First-principles data

Crystal; Symmetry; Case; lab value; Functional; Result
TiHfSi; P63/mmc; +1.2% biaxial strain in the (0001) plane; -; PBEsol; "a-axis length 4.545 Å; unit-cell edge length c 5.533 Å; ρ_calc 8.538 g cm⁻³; average distance from each atom to its closest neighbor 2.671 Å; shortest bond length from Hf to its first coordination sphere 2.766 Å; longest Hf bond length in the first coordination shell 2.966 Å"
Na2Si2Se5; Cmcm; -1.5% biaxial strain in the (100) plane; unstrained Na2Si2Se5 (phase not stated): density 3.44 g/cm³ (orthorhombic, calculated from lattice parameters, X-ray); PBEsol; "a-axis length 13.45 Å; cell length b 12.95 Å; unit-cell edge length c 10.69 Å; ρ_calc 3.545 g cm⁻³; average distance from each atom to its closest neighbor 2.413 Å; shortest bond length from Na to its first coordination sphere 2.948 Å"
Si4C3Ge; Amm2; -; -; PBEsol; "a-axis length 3.169 Å; cell length b 6.681 Å; unit-cell edge length c 9.459 Å; ρ_calc 3.666 g cm⁻³; average distance from each atom to its closest neighbor 1.954 Å"
ordered Zr0.5Ti0.5Cu; Cm; -; -; PBEsol; "a-axis length 8.800 Å; cell length b 6.343 Å; unit-cell edge length c 7.308 Å; ρ_calc 7.217 g cm⁻³; average distance from each atom to its closest neighbor 2.619 Å; lattice angle β of the conventional cell 115.7 deg"
ordered ZnS0.5Se0.5; P3m1; -; -; r2SCAN; "a-axis length 3.901 Å; unit-cell edge length c 12.82 Å; ρ_calc 4.752 g cm⁻³; average distance from each atom to its closest neighbor 2.372 Å; shortest bond length from Se to its first coordination sphere 2.420 Å; longest Se bond length in the first coordination shell 2.456 Å"
Ni6BSi2; P-62m; +1.6% uniaxial strain along [0001]; unstrained Ni6BSi2 (Fe2P type, P-62m): a = 6.105, c = 2.895 Å; PBEsol; "a-axis length 6.040 Å; unit-cell edge length c 2.849 Å; ρ_calc 7.731 g cm⁻³; average distance from each atom to its closest neighbor 2.212 Å; shortest bond length from Ni to its first coordination sphere 2.054 Å; longest Ni bond length in the first coordination shell 2.849 Å"
ferberite (FeWO4); P2/c; no spin; "FeWO4 (P2/c): a = 4.742, b = 5.722, c = 4.971 Å (synchrotron powder XRD, on the paper's own axes); FeWO4 (ferberite, P2/c): density 7.55 g/cm³ (from X-ray cell)"; PBEsol; "a-axis length 4.356 Å; cell length b 5.511 Å; unit-cell edge length c 4.897 Å; ρ_calc 8.579 g cm⁻³; average distance from each atom to its closest neighbor 1.900 Å"
Ti3CN2; P-3m1; -; -; PBEsol; "a-axis length 2.994 Å; unit-cell edge length c 14.69 Å; ρ_calc 5.348 g cm⁻³; average distance from each atom to its closest neighbor 2.113 Å"
Mg2CdZnO4; Pm; -; -; PBE; "a-axis length 5.399 Å; cell length b 3.360 Å; unit-cell edge length c 5.893 Å; ρ_calc 4.511 g cm⁻³; average distance from each atom to its closest neighbor 2.019 Å; lattice angle β of the conventional cell 90.35 deg"
Y2Sc3In2N7; R3m; +0.5% biaxial strain in the (0001) plane; -; PBEsol; "a-axis length 3.314 Å; unit-cell edge length c 55.41 Å; ρ_calc 6.053 g cm⁻³; average distance from each atom to its closest neighbor 2.300 Å; shortest bond length from In to its first coordination sphere 2.330 Å; longest In bond length in the first coordination shell 2.347 Å"
rutile TiO2; P4_2/mnm; +1.2% biaxial strain in the (001) plane; "unstrained TiO2 (rutile, P42/mnm): density 4260 kg/m³ (298 K); unstrained TiO2 (tP6, P42/mnm): a = 4.59 Å"; PBEsol; "a-axis length 4.649 Å; unit-cell edge length c 2.921 Å; ρ_calc 4.201 g cm⁻³; average distance from each atom to its closest neighbor 1.944 Å; shortest bond length from Ti to its first coordination sphere 1.944 Å; longest Ti bond length in the first coordination shell 2.005 Å"
Sr6Cr5O15; C2; -; -; PBE+U; "a-axis length 10.22 Å; cell length b 9.814 Å; unit-cell edge length c 7.082 Å; lattice angle β of the conventional cell 93.60 deg"
InAl2As3; P3m1; -; -; r2SCAN; "a-axis length 4.112 Å; unit-cell edge length c 10.10 Å; ρ_calc 4.421 g cm⁻³; average distance from each atom to its closest neighbor 2.481 Å; shortest bond length from In to its first coordination sphere 2.579 Å; longest In bond length in the first coordination shell 2.639 Å"
TiPBr; -; sheet, -3% uniaxial strain in its plane, at right angles to a shortest lattice vector; -; PBEsol; "a-axis length 3.511 Å; cell length b 4.670 Å; average distance from each atom to its closest neighbor 2.421 Å; out-of-plane distance between the outermost atoms 5.492 Å; shortest bond length from P to its first coordination sphere 2.335 Å; longest P bond length in the first coordination shell 2.449 Å"
theta-Al2O3; C2/m; +1.6% biaxial strain in the (001) plane; "Al2O3 (C2/m): a = 11.795, b = 2.91, c = 5.621 Å (powder, diffraction structure refinement, on the paper's own axes); unstrained Al2O3 (θ, monoclinic, C2/m): density 3.56 g/cm³"; PBEsol; "a-axis length 12.02 Å; cell length b 2.970 Å; unit-cell edge length c 5.599 Å; ρ_calc 3.497 g cm⁻³; average distance from each atom to its closest neighbor 1.801 Å; shortest bond length from O to its first coordination sphere 1.764 Å"
Nb3CrN4; Imm2; -1% biaxial strain in the (010) plane; -; PBEsol; "a-axis length 2.860 Å; cell length b 11.20 Å; unit-cell edge length c 4.925 Å; ρ_calc 8.142 g cm⁻³; average distance from each atom to its closest neighbor 2.128 Å; shortest bond length from Nb to its first coordination sphere 2.131 Å"